Computed values

In experiments on unstrained FeCo (Pm-3m), the volume is 11.66 Å³/atom (diffraction).
Task: estimate the DFT-PBEsol result for orthorhombic FeCo (Amm2) (-1.2% (100) biaxial strain).
Answer: volume 10.7 A^3/atom

Task: estimate the PET-MAD-S 1.6 (machine-learned potential) result for rhombohedral Nb6TaC7 (R-3m) (uniaxial strain ε = +3% along [11-20]).
Answer: volume 11.4 A^3/atom

Task: estimate the DFT-PBE result for tetragonal HfAl2PbO6 (I-42m) (at a pressure of 10 GPa).
Answer: volume 10.1 A^3/atom

Q: What does DFT-PBE give for cubic Pt6MgCaO8 (Pm-3)?
A: The calculated band-gap energy is 0.00 eV.

Task: estimate the SCAN result for trigonal ordered MnTe0.5Se0.5 (P3m1).
Answer: maximum spin magnetic moment on a single atom 4.486 Bohr magnetons

Task: estimate the DFT-PBE result for Ge (Cmcm) (remark: doubtful: the gap is so narrow that the bands may be crossed or inverted).
Answer: calculated band-gap energy 0.08 eV

Task: estimate the B3LYP result for GeSi3 (P3m1).
Answer: calculated band-gap energy 1.68 eV

Task: estimate the SevenNet-0 (machine-learned potential) result for CoRh2Ni3Al6 (Pmm2).
Answer: VRH shear modulus G 34.32 GPa and VRH-averaged elastic modulus E 96.09 GPa

Q: What does rigid-ion Morse (force field) give for trigonal Mg2Ba2Li2O5 (P-3m1)?
A: The elastic stiffness constant C44 is 60.15 GPa.

Experiment gives unstrained BaSe (Fm-3m) a highest zone-centre phonon of 100 cm⁻¹ (infrared reflection TO mode).
Q: What does DFT-PBE give for NaCl-type BaSe (biaxially strained by +2.4% in the (001) plane, cell otherwise fixed) (remark: without LO-TO splitting)?
A: The highest phonon wavenumber at q = 0 (without LO–TO splitting) is 103 cm^-1.

Q: What does PBE+D3(BJ) give for monoclinic TaZr2TiSe8 (C2/m) (+1.5% (100) biaxial strain)?
A: The volume is 23.0 A^3/atom.

Q: What does DFT-PBEsol give for rhombohedral ordered AlP0.5As0.5 (R3m)?
A: The heat of formation is -0.50 eV atom⁻¹.